DFT results

compound; symmetry; system; functional; remark; result; expt.
ZnRh3Sr2(0001) slab; R-3m; -; r2SCAN; -; "adsorption energy of H by r2SCAN -0.90 eV; adsorption energy of S by r2SCAN -3.463 eV; adsorption energy of H less that of S by r2SCAN 2.56 eV"; -
Cs2Te2(031) slab; Pbam; -; r2SCAN; -; surface energy 0.19 J/m2; -
Pb3Sr9O2; P-3m1; -; r2SCAN; -; "density 5.51 g/cm³; energy above competing phases 46 meV/atom; cohesive energy 3.46 eV/atom"; -
MoZrN; P4/nmm; -; LDA; -; volume 12.9 Å³/atom; -
Ru6Ta5Li(112) slab; Immm; -; r2SCAN; -; work function 4.11 eV; -
Ru4MnSr10O20; I4/mmm; -; r2SCAN; the magnetic order is undecided; "largest atomic moment 2.70 μB; magnetisation 0.00 T; size of the spin polarisation at Fermi level 0.00 %; lead of parallel spins over the best other order -1 meV per magnetic atom"; -
BeZn3Se4; I-42m; -; G₀W₀@r²SCAN; -; theoretical excess of the least direct gap over the band gap by G0W0, before the exciton 0.00 eV; -
TcRb2Br4Cl2; I4/mmm; -; r²SCAN+rVV10; -; formation energy -1.46 eV/atom; -
chalcopyrite CdGeAs2(116) slab; -; -; r²SCAN+rVV10; -; surface energy 0.75 J/m2; -
8H-SiC; -; Ca interstitial defect; the study of a defect in DD-RSH-CAM (with r²SCAN's lattice and size correction); -; defect's deepest level by DD-RSH-CAM, from the nearer band edge 0.07 eV; -
PbCs4Cl6; R-3c; -; r²SCAN+rVV10, Reuss's bound at 300 K; -; Reuss bulk modulus at 300 K by r2SCAN 13.8 GPa; bulk modulus 13.2 GPa (trigonal phase I, single crystal, 300 K, high-pressure single-crystal X-ray diffraction)
Hf3CN2(01-12) slab; P-3m1; slab: large; r2SCAN; -; adsorption energy of F by r2SCAN -2.73 eV; -
Sn2AgSr3; Pnma; -; r2SCAN; -; bulk modulus 30 GPa; -
AlInS3(11-20) slab; P6_1; -; r²SCAN+rVV10; -; "semilocal electron affinity 3.90 eV; semilocal ionisation energy 6.76 eV"; -
NiMgO2; P4/mmm; -; r²SCAN+U; -; "largest atomic moment 1.65 μB; magnetisation 0.00 T; lead of parallel spins over the best other order -129 meV per magnetic atom"; -
Ga5Ba5Sb(10-10) slab; P-6m2; -; r2SCAN; -; surface energy 0.58 J/m2; -
Cu2Si; Fm-3m; -; r2SCAN; -; "spin polarisation of the current, negative for the minority spin 0.00 %; lowest plasma frequency of any direction 9.23 eV; highest plasma frequency of any direction 9.23 eV; resistivity times mean free path 6.5 10⁻¹⁶ Ω m²; resistivity times mean free path, along the best axis 6.5 10⁻¹⁶ Ω m²; resistivity times mean free path, along the worst axis 6.5 10⁻¹⁶ Ω m²"; -
Sc3TlN; Pm-3m; (111) surface; r²SCAN+rVV10; -; work function 4.32 eV; -
TeSO4; Cc; -; r2SCAN; -; "depth of the self-trapped electron's level 2.87 eV; electron self-trapping energy 0.91 eV; self-trapping energy of an electron on a metal or metalloid 0.91 eV"; -
Nb4In3Bi8LuO28; P2/m; -; HSE06; -; volume 14.0 Å³/atom; -
SnAg2BaS4; I222; -; an optimally tuned hybrid (PBE-based); -; "tuned share of exact exchange at short range 27.8 %; spread of the Wannier function that it's tuned on 2.29 Å²"; -
CaFeC2O6; P-1; -; r²SCAN+U; -; magnetic moment 0.00 μB/atom; -
MoLiO2; P-1; -; r2SCAN; -; "flatness of the equilibrium shape 1.52; share of the equilibrium shape on its main form of face 34 %"; -
GaTa2; P4_2/mnm; -; r2SCAN; -; "shear modulus 105 GPa; Young's modulus 266 GPa"; -
body-centered cubic Na; -; -; r2SCAN; -; magnetic moment 0.00 μB/atom; -
InMgSc(10-10) slab; P6_3/mmc; -; r2SCAN; -; work function 3.96 eV; -
Ca6Ge2O; P2_1/c; Fe interstitial defect; the study of a defect (r²SCAN, against HSE06's band edges); -; "defect's formation energy in mid-gap, under the growth that favours it 2.10 eV; interstitial's formation energy in mid-gap, from its element 2.10 eV"; -
Y8C3O2(110) slab; C2/m; -; r2SCAN; -; work function 3.09 eV; -
AgCd2AlO4; I-42m; -; HSE06; -; theoretical least direct gap 1.78 eV; -
ZrGe; Pnma; -; LDA; -; magnetic moment 0.00 μB/atom; -
HgCdO2; C2/m; -; r2SCAN; -; "shear modulus 14 GPa; Young's modulus 39 GPa"; -
NiGdO2; C2/m; -; r²SCAN+U; -; formation energy -2.39 eV/atom; -